Al₄P₂AsSb (space group P4̄2m), uniaxial [110] strain of -3.6%
functional: PBE
calculated direct gap Eg,dir: 0.265 eV

zinc blende GaP
functional: HSE06@PBE
calculated direct gap Eg,dir: 2.803 eV
lab value: smallest direct gap = 2.78 eV (E0 end point of the alloy series)

Ga₂Ca₂O₅ (space group Ima2)
functional: HSE06+D3(BJ)-ATM
calculated direct gap Eg,dir: 3.747 eV

TiZrBa₂O₆ (space group Fm3̄m), +0.8% (110) biaxial strain
functional: PBEsol
calculated direct gap Eg,dir: 2.291 eV

SnGeSeTe (space group Pmn21), +2% uniaxial strain along [001], other dimensions held
functional: HSE06@PBE
calculated direct gap Eg,dir: 1.007 eV

SnSSe (space group C2/m)
functional: PBEsol0
calculated direct gap Eg,dir: 2.222 eV

Mg3ZnO4 (space group P4/mmm), -2.4% uniaxial strain along [001]
functional: GW (G₀W₀@PBE)
calculated direct gap Eg,dir: 5.457 eV

CdPbSSe (space group R3m), 1 GPa
functional: LDA (VWN)
calculated direct gap Eg,dir: 0.800 eV

2H-PbI2 (space group P-3m1), +1.5% biaxial strain in the (0001) plane
functional: GW (G₀W₀@PBE)
calculated direct gap Eg,dir: 3.049 eV
lab value: unstrained PbI2 (P-3m1): band gap = 2.4 eV

ZrTi3O8 (space group Cm), +2.4% biaxial strain in the (100) plane
functional: HSEsol
calculated direct gap Eg,dir: 4.442 eV

GaAlB2N4 (space group Cm), +1.2% biaxial strain in the (001) plane
functional: HSE06@PBE
calculated direct gap Eg,dir: 5.408 eV

α-PtO₂ (space group P3̄m1)
functional: PBE0@PBE
calculated direct gap Eg,dir: 4.150 eV